{"compound": "tetragonal GdScBi", "space_group": "I4/mmm, No. 139", "method": "r²SCAN", "shear modulus [GPa]": 25, "Young's modulus [GPa]": 66}
{"compound": "monoclinic lanthanum metaborate", "space_group": "P2₁, No. 4", "method": "r²SCAN", "shear modulus [GPa]": 108, "Young's modulus [GPa]": 267}
{"compound": "hexagonal ErRhSn", "space_group": "P6̄2m, No. 189", "method": "GGA-PBE", "shear modulus [GPa]": 41.8, "Young's modulus [GPa]": 111}
{"compound": "GdRe4GeB", "space_group": "Cmmm", "method": "r²SCAN", "shear modulus [GPa]": 106, "Young's modulus [GPa]": 277}
{"compound": "wurtzite InP", "space_group": "P63mc", "method": "r²SCAN+rVV10", "shear modulus [GPa]": 33, "Young's modulus [GPa]": 86, "experimental value": "InP (F-43m): shear modulus = 34.3 GPa (isotropic average of measured elastic constants), Young's modulus = 89 GPa"}
{"compound": "SmMo2SiC", "space_group": "Cmcm", "method": "GGA-PBE", "shear modulus [GPa]": 67, "Young's modulus [GPa]": 177}
{"compound": "CaMgPd", "space_group": "P-62m", "method": "GGA-PBE", "shear modulus [GPa]": 22, "Young's modulus [GPa]": 59}
{"compound": "cubic CdPd₃S₄", "space_group": "Pm3̄n, No. 223", "method": "r²SCAN", "shear modulus [GPa]": 27, "Young's modulus [GPa]": 75}